Simulation summary

[r2SCAN meta-GGA] B4P4N4Se3 [C2/m]: formation energy = -0.76 eV per atom
[vdW-DF-cx] ZrSiS4 [C2/m]: formation energy = -1.09 eV per atom
[r2SCAN meta-GGA] La2O2(C4O4) [C2/m]: formation energy = -1.94 eV per atom
[r2SCAN meta-GGA] NdAu2Si2 [I4/mmm]: formation energy = -0.66 eV per atom
[r2SCAN meta-GGA] CeSiO4 (cerium(IV) silicate) [I41/amd]: formation energy = -3.35 eV per atom; vs experimental value: formation enthalpy -1972 kJ/mol, or -3.406 eV/atom (powder, 298 K, oxide melt solution calorimetry)
[DFT (PBE)] LiRh2Sn [Fm-3m]: formation energy = -0.55 eV per atom
[vdW-DF-cx] TlIn2Cl3 [Cmcm]: formation energy = -0.96 eV per atom
[r2SCAN meta-GGA] CaPt2 [P63/mmc]: formation energy = -0.96 eV per atom
[r2SCAN meta-GGA] Pt3HgGa2 [P6/mmm]: formation energy = -0.50 eV per atom
[r2SCAN meta-GGA] KNaNb2O6 [Imm2]: formation energy = -2.75 eV per atom
[r2SCAN meta-GGA] Cu2CdB2O6 [P21/c]: formation energy = -1.69 eV per atom
[r2SCAN meta-GGA] NaBiCr2O8 [I-4m2]: formation energy = -1.82 eV per atom